Calculated properties

GGA-PBE gives C substituting for B in Fe2AlB2 [Cmmm] (10% C) (remark: doubtful: the average over energy may be far from the value at the Fermi level itself, and can even change the other way) a DOS near EF (about ±0.4 eV) of 0.414 states/eV per atom. HSE06 gives In2Al2P3As [Pmm2, No. 25] a computed bandgap energy of 2.06 eV. r²SCAN predicts that a C_i^{0} center in TiHfCN [R-3m, No. 166] (32-site supercell) has a DOS near EF (about ±0.4 eV) of 0.299 states/eV per atom. GGA-PBE predicts that the (10-10) surface of delafossite PdCoO2 [R-3m] (5.8 Å film) has a surface energy of 1.78 J/m2. HSE06@PBE gives CsNbF6 [R-3, No. 148] a computed bandgap energy of 8.24 eV. GGA-PBEsol gives Nb3Ir [Pm-3n, No. 223] a volume of 16.7 Å³ per atom. Experiment gives Nb3Ir (Pm-3n) a volume of 16.89 Å³/atom (diffraction). GGA-PBE gives a Vac_O^{0} center (next to 2 Ge) in Cs2TiGe3O9 [P63/m, No. 176] (30-site supercell) an average outward movement of the atoms coordinating the defect site of -0.222 Å and a largest atomic shift in the host crystal of 0.281 Å. MACE-MPA-0 (machine-learned potential) predicts that Janus PtSSe [P3m1] (remark: doubtful: it includes the strain energy of another functional's geometry) has a formation enthalpy of -0.31 eV/atom.